With PBE, we obtain for orthorhombic ordered PtGe0.5Si0.5 in Pmn2_1 an atomic volume of 16.1 Å³ per atom. Calculations on orthorhombic AuCu3Sn4 in Cmce with PBEsol yield a K0 of 90 GPa. With r2SCAN, we obtain for monoclinic InAlO3 in Cm an atomic volume of 11.1 Å³ per atom. Calculations on a neutral In antisite on the Ag site (InAg) (site 2 of 4) in tetragonal AuAg9In2 in P4/mmm (24-atom simulation cell) with r2SCAN+D3(BJ) (remark: doubtful) yield a density of states within about 0.4 eV of the Fermi energy of 0.277 states/eV per atom. With PBEsol, we obtain for Pb2LaNbS3O3 in Pmm2 a ΔHf of -1.60 eV atom⁻¹. Calculations on an atomically thin sheet of hexagonal MoSSe in P6_3mc (layer count 2) with HSE06@PBE (remark: doubtful) yield an ionisation energy of 4.62 eV. Calculations on trigonal S in P3_221 with PET-OMat-S+D3(BJ) (machine-learned potential) yield an atomic volume of 23.0 Å³ per atom. Experimentally, S (Fddd) has a volume of 25.76 Å³/atom (298 K, diffraction). With PBE+D3, we obtain for Cl substituting for S (ClS) (next to 2 Ga and 1 In) in a sheet of In3Ga3S2Se4 (doped with 16.7% chlorine) a WF of 4.08 eV. With rev-vdW-DF2, we obtain for a neutral Mo antisite on the Se site (MoSe) (site 2 of 7) in monoclinic ordered W0.5Mo0.5Se1.75Te0.25 in Pm (supercell size: 24 atoms, reference: pure elements) a ΔEf of 4.78 eV. Calculations on a neutral vacancy on the P sublattice (VP) in cubic InP in F-43m (32-atom simulation cell) with PBE yield a mean outward relaxation of the nearest neighbours around the defect of -0.211 Å and a largest atomic shift in the host crystal of 0.211 Å. Calculations on Al substituting for Ga (AlGa) in tetragonal Ta3Ga2 in P4/mbm (1 out of 12) with optB88-vdW yield a density of states within about 0.4 eV of the Fermi energy of 0.369 states/eV per atom. With PBEsol, we obtain for B3 BeS (110) (slab thickness = 15.5 Å) (remark: doubtful: it includes the strain energy of another functional's geometry) a surface energy of 0.76 J/m².